Calculated properties

With the learned potential PET-MAD, at its own relaxed structure and not DFT's, we obtain for Hf11In6Ga4 in I4/mmm a MLIP-relaxed volume of 20.33 Å^3/atom, a formation energy ΔE_f with structures relaxed and evaluated by a machine-learned interatomic potential of -0.406 eV/atom and a MLIP energy above competing phases (MLIP-relaxed structures) of -17 meV per atom.

Calculations on 1T-CoSe2 with the learned potential PET-OMATPES, at its own relaxed structure and not DFT's yield a MLIP-relaxed volume of 18.05 Å^3/atom, a formation energy ΔE_f with structures relaxed and evaluated by a machine-learned interatomic potential of -0.307 eV/atom and a MLIP energy above competing phases (MLIP-relaxed structures) of 30 meV per atom. In experiments on CoSe2 (Pa-3), the volume is 16.76 Å³/atom (diffraction). In experiments on CoSe2 (phase not stated), the formation enthalpy is -118.4 kJ/mol (298.15 K, direct synthesis calorimetry).

With the learned potential PET-MAD, at its own relaxed structure and not DFT's, we obtain for Ag2PtZrO5 in C2 a MLIP-relaxed volume of 13.14 Å^3/atom, a formation energy ΔE_f with structures relaxed and evaluated by a machine-learned interatomic potential of -1.387 eV/atom and a MLIP energy above competing phases (MLIP-relaxed structures) of 137 meV per atom.

Calculations on PbBeC2O6 in C2 with the learned potential PET-MAD, at its own relaxed structure and not DFT's yield a MLIP-relaxed volume of 12.20 Å^3/atom, a formation energy ΔE_f with structures relaxed and evaluated by a machine-learned interatomic potential of -1.780 eV/atom and a MLIP energy above competing phases (MLIP-relaxed structures) of 1 meV per atom.

Calculations on Y3AlN4 in Cmc21 with the learned potential PET-MAD, at its own relaxed structure and not DFT's yield a MLIP-relaxed volume of 14.22 Å^3/atom, a formation energy ΔE_f with structures relaxed and evaluated by a machine-learned interatomic potential of -1.694 eV/atom and a MLIP energy above competing phases (MLIP-relaxed structures) of 195 meV per atom.

Calculations on Ba2NiAs2 in Cmmm with the learned potential PET-OMATPES, at its own relaxed structure and not DFT's yield a MLIP-relaxed volume of 29.31 Å^3/atom, a formation energy ΔE_f with structures relaxed and evaluated by a machine-learned interatomic potential of -0.987 eV/atom and a MLIP energy above competing phases (MLIP-relaxed structures) of 126 meV per atom.

Calculations on Sc2Si2N4Se in C2/c with the learned potential PET-MAD, at its own relaxed structure and not DFT's yield a MLIP-relaxed volume of 14.87 Å^3/atom, a formation energy ΔE_f with structures relaxed and evaluated by a machine-learned interatomic potential of -1.505 eV/atom and a MLIP energy above competing phases (MLIP-relaxed structures) of 173 meV per atom.

Calculations on Nb4Se3O16 in P1 with the learned potential PET-MAD, at its own relaxed structure and not DFT's yield a MLIP-relaxed volume of 14.93 Å^3/atom, a formation energy ΔE_f with structures relaxed and evaluated by a machine-learned interatomic potential of -1.987 eV/atom and a MLIP energy above competing phases (MLIP-relaxed structures) of 53 meV per atom.

With the learned potential PET-MAD, at its own relaxed structure and not DFT's, we obtain for Sc6Ir2B in P2/m a MLIP-relaxed volume of 18.59 Å^3/atom, a formation energy ΔE_f with structures relaxed and evaluated by a machine-learned interatomic potential of -0.588 eV/atom and a MLIP energy above competing phases (MLIP-relaxed structures) of 190 meV per atom.

With the learned potential PET-MAD, at its own relaxed structure and not DFT's, we obtain for Ta3N in P6322 a MLIP-relaxed volume of 14.71 Å^3/atom, a formation energy ΔE_f with structures relaxed and evaluated by a machine-learned interatomic potential of -0.744 eV/atom and a MLIP energy above competing phases (MLIP-relaxed structures) of 28 meV per atom.

Calculations on HfAg2 in I4/mmm with the learned potential PET-MAD, at its own relaxed structure and not DFT's yield a MLIP-relaxed volume of 18.43 Å^3/atom, a formation energy ΔE_f with structures relaxed and evaluated by a machine-learned interatomic potential of -0.006 eV/atom and a MLIP energy above competing phases (MLIP-relaxed structures) of 67 meV per atom.

Calculations on Sr3La2As4 in C2/m with the learned potential PET-MAD, at its own relaxed structure and not DFT's yield a MLIP-relaxed volume of 34.72 Å^3/atom, a formation energy ΔE_f with structures relaxed and evaluated by a machine-learned interatomic potential of -1.495 eV/atom and a MLIP energy above competing phases (MLIP-relaxed structures) of 82 meV per atom.